As3 Ir1 in Im3̄, No. 204
functional: MS2
elastic constant C33: 287 GPa
elastic constant C44: 92.3 GPa
elastic constant C66: 92.3 GPa

2-MnP4 in P-1
functional: HSE06
calculated least direct gap: 1.74 eV
measured: MnP4 (monoclinic 8-layer (8L), C2/c): band gap = 0.28 eV (single crystal, thermal gap, twice the resistivity activation energy, resistivity vs temperature)

orthorhombic As₂O₅
functional: MS2
volume: 12.1 Å³ per atom
measured: volume = 12.07 Å³/atom (diffraction)

alpha-quartz-type GaAsO₄
functional: BEEF-vdW
elastic constant C33: 89.6 GPa
elastic constant C44: 30.7 GPa
elastic constant C66: 19.2 GPa
measured: C33 = 103.5 GPa (single crystal, Brillouin spectroscopy), C44 = 30.7 GPa (single crystal, Brillouin spectroscopy), C66 = 19.1 GPa (by Brillouin spectroscopy, on a single crystal)